Li2Ba2AcN3 (P3m1) / rev-vdW-DF2 / density: 5.49 g/cm³ / energy above competing phases: 38 meV/atom / states at Fermi level: 0.48 per eV per atom
Sm2MgS4 (Fd-3m) / GGA-PBE / density: 4.09 g/cm³
Nb3Co3Be2P (P-6) / r²SCAN / shear modulus: 119 GPa / Young's modulus: 299 GPa
CuSiO2F2 (P21/m) / r²SCAN+rVV10 (remark: the magnetic order is undecided) / largest atomic moment: 0.73 μB / magnetisation: 0.16 T / lead of parallel spins over the best other order: 0.0 meV per magnetic atom
FeNbVO6 (P42nm), element: Li / r²SCAN+U / mean voltage of filling it with Li: 2.31 V / capacity on filling it with Li: 173 mAh/g
NaSc2I6 (P3) / r²SCAN+rVV10 / density: 4.39 g/cm³ / energy above competing phases: -22 meV/atom / cohesive energy: 3.45 eV/atom
RbKBe2O3 (Pnma) / r²SCAN+rVV10 / volume: 15 Å³/atom
Rb2KP (P6_3/mmc) / LAK / formation energy: -0.3 eV/atom
ErS2 (P-62m) / r²SCAN (remark: 4f moments left out) / magnetic moment: 0.0 μB/atom
Tl3InS4 (P-3m1) / r²SCAN+rVV10 / calculated least direct gap: 1.10 eV
PaON (F-43m) / r²SCAN / magnetic moment: 0.0 μB/atom
ZrTl (I4/mcm) / r²SCAN / magnetic moment: 0.0 μB/atom
TlFe(SO4)2 (R-3) / r²SCAN / magnetic moment: 0.0 μB/atom
Cs2RbAlBr6 (Fm-3m) / a fit to the RPA's screening (on r²SCAN's bands) / inverse range of the screening: 1.18 Å⁻¹
La2PdH3O2 (C2/m) / r²SCAN / volume: 14 Å³/atom
Fe2Ge2O7 (C2/m) / HSE / calculated least direct gap: 3.78 eV / density: 4.82 g/cm³
Mn2Ni4Al2H (P4mm) / r²SCAN / calculated band gap: 0.0 eV
K2HgGeSe4 (I-42m) / r²SCAN / density: 4.94 g/cm³ / energy above competing phases: -1 meV/atom / cohesive energy: 2.85 eV/atom
ThMn3CoB (P6/mmm) / r²SCAN / formation energy: -0.2 eV/atom
Ca2NI (R-3m) / HSE / calculated band gap: 3.4 eV
GdAg2 (Imma) / r²SCAN+rVV10 / magnetic moment: 2.6 μB/atom
columbite titanium(IV) oxide / HSE / calculated band gap: 4.2 eV [experiment: TiO2 (Pbcn): band gap = 3.18 eV (powder, nanostructure, valence-loss EELS and UV-VIS diffuse reflectance)]
Rb2FeAuCl6 (I4/mmm) / r²SCAN+rVV10 / largest atomic moment: 3.82 μB / magnetisation: 0.00 T / lead of parallel spins over the best other order: -142 meV per magnetic atom
GdPt2Cu3 (R3m) / r²SCAN+rVV10 / volume: 15 Å³/atom